r2SCAN gives rhombohedral Ca₄Th₃UN₈ (R-3m) a d_NN(U–N) of 2.36 Å, a d_NN(Th–N) of 2.46 Å and a d_NN(Ca–N) of 2.60 Å. HSE06 predicts that monoclinic AuInSe₂ (C2) has a calculated electronic band gap of 2.23 eV. r2SCAN gives monoclinic Li₄CuTaO₆ (C2) an average electron effective mass of 15.00 m0. HSE06 predicts that orthorhombic chromium antimony triselenide (CrSbSe₃) (Pnma) has a calculated electronic band gap of 1.24 eV. Experiment gives CrSbSe3 (Pnma) a band gap of 0.7 eV (polycrystal, resistivity against temperature).